Simulation summary

When the reaction C6H6* → cyclo[CCHCHCHCHCH]* + H* on Si-terminated C49-TiSi2(021) (axes a < c < b) is calculated with r2SCAN+rVV10//rev-vdW-DF2 (remark: the same calculation in rev-vdW-DF2 missed its lab check), the E_TS − E_IS, with the adsorbed reactant as initial state is 1.12 eV and the apparent activation energy relative to the gas-phase reactant is 0.61 eV.
We ran rev-vdW-DF2 on the band of the O-H stretch of OH bonded to Si (2 modes per cell) at the reacting site before the step O-H* + GaMe3 → O-GaMe2* + CH4 on alpha-cristobalite SiO2 (101) surface carrying 4.9 × 10¹⁴ single silanols/cm² (cell area 1.6 nm²) (remark: not checked against measurements) and found that its IR intensity per cell with the field normal to the surface is 6.0 km/mol.
We ran HSE06 + Boltzmann transport with a constant mean free path on ScIrGe (space group Pnma) (r2SCAN structure, axes b < a < c) (remark: the same calculation in r2SCAN missed its lab check; its Fermi surface is small, so slight doping could change this greatly; the mean Hall coefficient's sign depends on the scattering that is assumed) and found that its apparent Hall density at T = 295 K based on the magnitude of the average R_H is 0.853 ×10²² cm⁻³ and its 295 K Hall mobility per nm of MFP is 0.455 cm2/V·s.
We ran transition-state theory on ωB97M-V//PBE0-D3(BJ) on the gas-phase reaction InCl2(StBu) → InCl2(SH) + Me2C=CH2 (remark: not checked against measurements) and found that its log10 of the HPL rate constant k∞ in s⁻¹ at 200 °C is -7.8, its log10 of the HPL rate constant k∞ in s⁻¹ at 300 °C is -3.9 and its log10 of the HPL rate constant k∞ in s⁻¹ at 400 °C is -1.1.
When H2O adsorbed on Al/Ir-terminated IrAl(110) is calculated with rev-vdW-DF2 (remark: this method missed its lab check on binding energies), the harmonic ΔG_ads at 200 °C, 10 Pa is 0.49 eV, the harmonic ΔG_ads at 300 °C, 10 Pa is 0.71 eV and the harmonic ΔG_ads at 400 °C, 10 Pa is 0.92 eV.
When LuPd2Sn (space group Fm-3m) is calculated with PBEsol, the a is 6.619 Å. Measurements on it find a = 6.644 Å (powder X-ray diffraction).
When Sn migration by the vacancy mechanism in TiAlN2 (space group I41/amd) (an ordered alloy, on N's site, paired with a vacancy of N) is calculated with optB86b-vdW on r2SCAN geometries (remark: the same calculation in r2SCAN missed its lab check), the activation energy for diffusion with a frozen-in vacancy concentration is 2.13 eV.
When the gas-phase reaction SiCl3(CH2CH2CH3) + Si(OH)(CH3)(OSiH3)2 → Si(CH3)(OSiH3)2(OSiCl2(CH2CH2CH3)) + HCl (second reactant: a molecular model of a silanol beside a methyl; surface modeled: a low-k organosilicate) is calculated with PW6B95-D3(BJ)//ωB97X-D3(BJ) (remark: not checked against measurements; part of the path wasn't followed, so the barrier may be higher), the ΔH‡(298 K) relative to separated reactants on the singlet surface is 37.5 kJ/mol.
When the reaction Si-O + HCl → Si-Cl + H-O of one molecule with one Si-O bond in amorphous SiO2 with one OH group per six Si atoms (Si36O75H6 model) (attack on Si bonded to 4 O, cleaving one typical 1.6 Å bond to O that bridges 2 Si at 150°) is calculated with PBE0-D3(BJ) on r2SCAN+rVV10 geometries (remark: not checked against measurements; the glass is a bond-switching model), the initial-state energy (molecule next to the bond) referenced to the free gas and the bare glass is -0.43 eV.
When the isolated neutral Ar–Kr diatomic system (lowest-energy state found, with respect to the isolated atoms) is calculated with scalar-relativistic PBE0 (remark: the same calculation in r2SCAN missed its lab check on noble gases' repulsion below 80 eV), the E_int at R = 0.5 Å is 1244.9 eV, the E_int at R = 0.6 Å is 709.4 eV, the E_int at R = 0.7 Å is 444.0 eV, the E_int at R = 0.8 Å is 294.4 eV, the E_int at R = 0.9 Å is 199.8 eV and the E_int at R = 1 Å is 136.5 eV.
When dissociative electron capture by gaseous C2F5CH2OH to form the C2F5⁻ anion and neutral CH2OH (parent molecule: 2,2,3,3,3-pentafluoro-1-propanol) is calculated with PBE0-D3(BJ)//ωB97X-D3(BJ) (remark: not checked against measurements), the thermochemical reaction threshold ΔE(0 K) is 2.09 eV.
When a Zn atom (bonded to 4 O; 3.43 Å from the defect) at interstitial H (charge -1; as a hydroxyl; nearest metals Zn at 2.6 Å, Zn at 2.7 Å, In at 2.7 Å, Ga at 3.1 Å and Ga at 3.3 Å) in non-crystalline InGaZnO4 is calculated with r2SCAN (remark: not checked against measurements; a learned potential made the glass; metals trap two of the electrons, and in HSE06 such forms are almost never as stable as charge +1; includes a lasting rearrangement of the glass; without the cell's charged background, about 0.2 eV higher per unit of positive charge; with the core hole its sign may differ), the initial-state Zn 1s core-level binding energy shift relative to the Zn average in the defect-free film is -0.26 eV and the initial-state zinc 1s core-electron binding energy minus that of the same atom without the defect is 0.15 eV.
When an interstitial O2 molecule in a-InGaZnO of composition In:Ga:Zn = 1:3:2 (site: beside a void, form at q = 0: triplet O2, metal bonds: none on either O, E_C − E_F = 0 eV, reference: O2(g)) is calculated with DD-PBE0 (remark: a learned potential made the glass; not checked against measurements, and a related check on crystals missed; without dispersion; one site in one model), the E_f (q = 0) is 0.86 eV, the E_f (q = -1) is -0.30 eV and the E_f (q = -2) is -1.53 eV.
We ran r2SCAN+rVV10 on a surface Ir atom (bonded to O and 9 Ir, and to Zr of the adsorbate; 1.2 Å below the adsorbate-free surface's top heavy atom) beside intact adsorbed ZrCl4 on Ir(111), with a quarter layer of O in fcc hollows (2×2) (coverage 0.98 per nm²) and found that its Ir-O bond distance is 2.12 Å, its shortest Ir–Ir bond is 2.62 Å, its max. Ir-Ir bond distance is 2.85 Å and its d(Ir–Zr_ads) is 2.80 Å.
When a recoiling C atom in SiC (space group F-43m) (bonded to 4 Si, 184-atom cell at 0 K, kicked along [0.75 0.4 1], 54° from pointing at a bonded neighbour, on a line that passes 1.0 Å from the C atom 2.9 Å ahead, one trajectory after a recoil of 27.1 eV) is calculated with HSE06 on r2SCAN geometries (remark: not checked against measurements; run without spin, though a magnetic state lies lower), the E_stored (relaxed defect configuration) is 11.54 eV.
When the isolated neutral C–Cl diatomic system (lowest state found, a positive value means Cl is the positive end of the dipole) is calculated with scalar-relativistic r2SCAN, the dipole moment at a separation of 1.4 Å is 2.60 D.
When a P self-interstitial in gallium phosphide (charge 0, spin 1/2, about Cs symmetry, nucleus: P with 1 P at 2.10 Å and 1 Ga at 2.24 Å, part of the defect and with the most spin) is calculated with HSE06, the N↑ − N↓ in the atom's Voronoi cell is 0.545 electrons, the s-projected spin magnetization within the atom's PAW sphere is 0.009 electrons, the integrated p spin density inside the atomic PAW sphere is 0.293 electrons and the d-orbital spin population in the atom's PAW sphere is 0.002 electrons.
We ran TASK on r2SCAN geometries on ZnO (P63mc) at a doping level of 2.6×10²¹ cm⁻³ (6.25% substitution of Zn by La) (neutral dopants in a periodic supercell, undoped r2SCAN lattice parameters, without SOC) (remark: the same calculation in HSE06 missed its lab check) and found that its calculated E_g(doped) − E_g(undoped), taken between host-like band edges is -0.084 eV.
We ran r2SCAN+rVV10 on a short-circuited Au(001)/BaTiO3(001)/Au(001) capacitor with a tetragonal P4mm film (17 cation planes thick, ending in TiO2, fcc Au strained to fit the film, abrupt single-domain model, at the interface that the polarization points away from) (remark: not checked against measurements) and found that its interface distance d from the film's terminal cations to the electrode's first atomic layer is 2.55 Å, its rumpling of the electrode's first atomic plane is 0.00 Å, its areal Bader charge density of the nearer half of the electrode is 0.49 e/nm², its average Bader charge per O atom in the film's outermost O layer is -1.20 e and its maximum height of the film's O atoms above its outermost cation plane is 0.11 Å.
We ran r2SCAN+rVV10 on the band of the wag of SiH2 bonded to two Si (one mode per cell) at the reacting site before the step H* + H* → H2(g) (with both atoms from the first of two neighbouring top atoms that aren't dimerised (SiH-H and GeH-H); each site atom also has an outer H) on H-covered Si(001)-2×1 (2.4 nm² cell) and found that its ω_harm is 657 1/cm and its harmonic frequency with H replaced by D is 498 1/cm.
We ran RPBE//rev-vdW-DF2 on cyclic C(C(C)(CH2))CHCHCCHCH adsorbed on Ru(10-11) (remark: the same calculation in rev-vdW-DF2 missed its lab check) and found that its formation energy with CH4(g) and H2(g) as reference states is 10.89 eV.
When the gas-phase dissociation BuPO3H2 → nBu + PO(OH)2 (parent molecule: butylphosphonic acid) is calculated with CCSD(T)//ωB97X-D3(BJ) (remark: not checked against measurements), the bond dissociation energy D_0 is 3.96 eV.
We ran PBEsol on TiO2:Mg,W (rutile, 1 Mg_Ti + 1 W_Ti in 8 f.u.) (most stable configuration found, fully relaxed cell, P1 symmetry, parent rutile axes a ≤ b, monodomain response at 0 K and fixed strain) (remark: the same calculation in r2SCAN+rVV10 missed its lab check; the cell is polar, so this may be a frozen ferroelectric's response; undoped rutile TiO2 comes out much too soft) and found that its smallest eigenvalue of the static dielectric tensor is 79.8, its intermediate principal component of the diagonalized static dielectric tensor is 92.8 and its highest principal value of the static permittivity tensor is 121.
We ran ωB97M-V//ωB97X-D3(BJ) on the gas-phase dissociative ionization e⁻ + MoMeF2 → MoF2⁺ + CH3 + 2 e⁻ (remark: not checked against measurements) and found that its thermochemical reaction threshold ΔE(0 K) is 11.31 eV.